## CH6BF4N3 (R3m)
HISS results
computed minimum direct band gap: 8.317 eV
measured: optical gap 6.42 eV (UV transmission cut-off edge)

## LaYAl2O6 (Imm2), ε_[100] = -0.8%, uniaxial
r2SCAN results
computed minimum direct band gap: 4.678 eV

## Na2PbZn2S4 (C2/m)
HSE06 results
computed minimum direct band gap: 2.506 eV

## β-cristobalite silicon(IV) oxide (I-42d), -2.4% (100) biaxial strain
optB88-vdW results
computed minimum direct band gap: 5.876 eV
measured: unstrained SiO2 (P42/mnm): optical gap 8.75 eV (single crystal, 290 K, optical absorption threshold)

## BaTl2O4 (Cmcm)
HSE06 results
computed minimum direct band gap: 1.326 eV

## perovskite yttrium orthoscandate, +1.5% [100] uniaxial strain, lateral dimensions fixed
HSE06 results
computed minimum direct band gap: 6.249 eV
median photon energy hν for optical transitions: 10.13 eV

## C4Cl6Ge2O4Ru (P21/c), at 3 GPa
r2SCAN+D3(BJ) results
computed minimum direct band gap: 3.562 eV

## HBr (hydrogen bromide) (I4mm)
r2SCAN+D3(BJ) results
computed minimum direct band gap: 4.780 eV

## BaSrPb2Te4 (P2/m)
RS-DDH results
computed minimum direct band gap: 2.064 eV

## Y2Ge2O7 (P43212)
PBEsol results
computed minimum direct band gap: 3.916 eV

## Y3InS6 (Cmc21)
HSEsol results
computed minimum direct band gap: 3.133 eV

## Cs2H2Te (C2/c), +1% (010) biaxial strain
r2SCAN+rVV10 results
computed minimum direct band gap: 3.214 eV